DFT results

We ran PET-OMat-S (machine-learned potential) on Al$_4$Cu$_3$NiTi$_4$ in Pm ((001)-plane biaxial strain: +1.5%, cell clamped out of plane) and found that its E$_{strain}$ is 5.632 meV per atom and its direction-averaged in-plane stress σ$_{ip}$ (positive for tension) is 4.007 GPa.
We ran RPBE on HfNi$_2$Si$_2$ in I4/mmm ((100)-plane biaxial strain: +2%) and found that its electronic density of states near the Fermi level (within about 0.2 eV) is 0.554 states/eV per atom.
When germanium(II) sulfide in P6$_3$/mmc is calculated with revPBE (remark: doubtful: it includes the strain energy of another functional's geometry), the ΔE$_f$ is -0.1 eV atom⁻¹. Measurements on GeS (orthorhombic, Pnma) find a formation enthalpy of -69 kJ/mol, or -0.358 eV/atom.
We ran GGA-PBE on Pb$_5$Se$_6$Sn in P2/m ((010)-plane biaxial strain: +1.6%, cell clamped out of plane) and found that its E$_{strain}$ is 5.222 meV per atom and its direction-averaged in-plane stress σ$_{ip}$ (positive for tension) is 1.676 GPa.
When C$_5$GeSi$_4$ in P3m1 is calculated with PET-OMat-S (machine-learned potential), the softest optical mode frequency at q = 0 (negative if unstable) is 129.6 cm-1.
When ZnHgS2 in P4/mmm is calculated with PET-MAD-S 1.6 (machine-learned potential), the elastic modulus C$_{44}$ is 35.87 GPa.
When a two-dimensional crystal of GeSe$_2$Sn (+3.6% in-plane biaxial strain) is calculated with LDA, the ionisation energy is 5.2 eV.
When Ag5Ge2 in R-3m is calculated with RPBE, the electronic density of states near the Fermi level (within about 0.2 eV) is 0.313 states/eV per atom.
When GaIn$_2$Lu in P4/mmm is calculated with PET-MAD-S 1.6 (machine-learned potential), the elastic modulus C$_{44}$ is 35.81 GPa, the ν$_{VRH}$ is 0.271, the polycrystalline longitudinal elastic wave velocity v$_l$ is 3.457 km/s, the polycrystalline shear wave velocity is 1.939 km/s and the θ$_D$ from the mean sound velocity is 230.2 K.
When TiMoSi4 in P21/m is calculated with r²SCAN, the calculated energy gap is 0.0 eV.
When Pb$_2$S$_6$Ti in P$\bar{3}$m1 is calculated with B3LYP (remark: doubtful: the step to a band edge, which was taken from another method's bands, may not hold here), the calculated energy gap is 0.9 eV.
We ran PET-OMAD-S+D3(BJ) (machine-learned potential) on H$_2$O$_3$Si$_2$ in R$\bar{3}$ (-1.2% uniaxial deformation along [0001]) and found that its mean atomic volume is 12 Å³ per atom. Measurements on unstrained H2O3Si2 (R-3) find a volume of 12.80 Å³/atom (29 K, diffraction).
We ran HSE06@PBE on ORuS in Pmn2$_1$ ((001)-plane biaxial strain: -0.8%) and found that its calculated energy gap is 2.7 eV.
When C$_3$Hf$_2$NZr$_2$ in R3m (uniaxial [0001] strain of +1.5%, laterally clamped) is calculated with GGA-PBE, the electronic density of states near the Fermi level (within about 0.2 eV) is 0.162 states/eV per atom, the E$_{strain}$ is 3.931 meV per atom and the σ$_{uniaxial}$ (tensile > 0) is 6.732 GPa.
When O$_4$SiSn in C2 (-1.5% uniaxial deformation along [010]) is calculated with MACE-MPA-0 (machine-learned potential), the mean atomic volume is 19 Å³ per atom.
When AlB3N4 in P-6m2 (at 1.5 GPa) is calculated with PBE+D3(BJ), the calculated smallest direct gap is 2.211 eV.
When zinc metatitanate in C2/m is calculated with HSE, the calculated energy gap is 4.7 eV. As measured, ZnTiO3 (R-3) has a band gap of 3.06 eV.
We ran GGA-PBE on FeMnPd$_2$ in P4/mmm (keeping the MnFeNi$_2$ lattice) and found that its spin polarization ratio near the Fermi energy is 34.10 % and its largest atomic spin magnetic moment is 2.535 μB.
When Au$_3$Ca in I4/mmm is calculated with r²SCAN, the electronic density of states near the Fermi level (within about 0.2 eV) is 0.317 states/eV per atom and the mean Fermi speed is 9.675 10⁵ m/s.
When CsRbSnF6 in P-3m1 (P-3m1 order with 100% unlike pairs) is calculated with SevenNet-l3i5+D3(BJ) (machine-learned potential), the mean atomic volume is 19 Å³ per atom.
We ran GGA-PBE on AsCl$_2$NaSr$_2$ in P$\bar{6}$m2 (remark: doubtful: the gap is so narrow that the bands may be inverted) and found that its hole conductivity effective mass (directional harmonic mean) is 0.806 m_0.
We ran r²SCAN on K$_2$Ni$_2$O$_{13}$Ta$_4$ in C2/m and found that its largest atomic spin magnetic moment is 1.690 μB.
We ran GGA-PBEsol on Cr$_2$CuS$_2$Te$_2$ in Cm and found that its a-axis length is 12.58 Å, its lattice parameter b is 7.266 Å, its cell length c is 7.368 Å, its crystallographic density D$_x$ is 5.870 g/cm³, its mean nearest-neighbor separation is 2.354 Å and its β (conventional cell) is 125.1 °.
We ran PET-OMat-S (machine-learned potential) on Ba2FeTaO6 in P4/mmm (+3% biaxial strain in the (001) plane, other dimensions held) (remark: not the ground state) and found that its E$_{strain}$ is 26.91 meV per atom and its direction-averaged in-plane stress σ$_{ip}$ (positive for tension) is 9.544 GPa.
When Ge3SiO8 in C2 (+2% biaxial strain in the (001) plane) is calculated with LDA, the hole conductivity effective mass (directional harmonic mean) is 2.525 m_0, the E$_{strain}$ is 0.779 meV per atom and the direction-averaged in-plane stress σ$_{ip}$ (positive for tension) is 0.763 GPa.
When SiSn$_7$ in P3m1 ((0001)-plane biaxial strain: -1.5%) is calculated with GFN1-xTB (tight binding), the E$_{strain}$ is 4.592 meV per atom and the direction-averaged in-plane stress σ$_{ip}$ (positive for tension) is -1.339 GPa.
We ran GW (G0W0 from LDA) on GaInN$_2$ in P3m1 (under an applied pressure of 6 GPa) and found that its calculated smallest direct gap is 1.040 eV. Measurements on In0.5Ga0.5N (alloy, wurtzite, P63mc) find a band gap of 1.75 eV (film, 295 K, optical absorption).
We ran GGA-PBEsol on GeIn$_2$O$_7$Si in Cm ((001)-plane biaxial strain: +3.6%, cell clamped out of plane) and found that its mean nearest-neighbor separation is 1.790 Å, its shortest In–neighbor distance in the first coordination shell is 2.162 Å and its maximum distance from In to its first-shell neighbors is 2.307 Å.
When hexagonal zinc(II) sulfide is calculated with GGA-PBEsol, the a-axis length is 3.783 Å, the cell length c is 6.211 Å, the crystallographic density D$_x$ is 4.203 g/cm³, the mean nearest-neighbor separation is 2.320 Å, the shortest Zn–neighbor distance in the first coordination shell is 2.320 Å and the maximum distance from Zn to its first-shell neighbors is 2.324 Å. When it is measured, a = 3.822, c = 6.26 Å (wurtzite, 300 K) and the density is 4.09 g/cm³ (wurtzite 2H, X-ray density).
When BiMg$_{14}$Si in Amm2 ((001)-plane biaxial strain: +1.5%) is calculated with GGA-PBE, the maximum distance from Mg to its first-shell neighbors is 3.405 Å and the relative change in the (001) interplanar spacing is -1.048 %.
We ran GGA-PBEsol on a two-dimensional crystal of NaSbSeTe (uniaxially strained by +1.2% along a shortest lattice vector) (remark: doubtful) and found that its hole conductivity effective mass (directional harmonic mean) is 0.125 m_0.
When AgTaO3 in Pm-3m (-3% biaxial strain in the (001) plane) is calculated with GGA-PBE, the average electron effective mass is 0.33 m_0.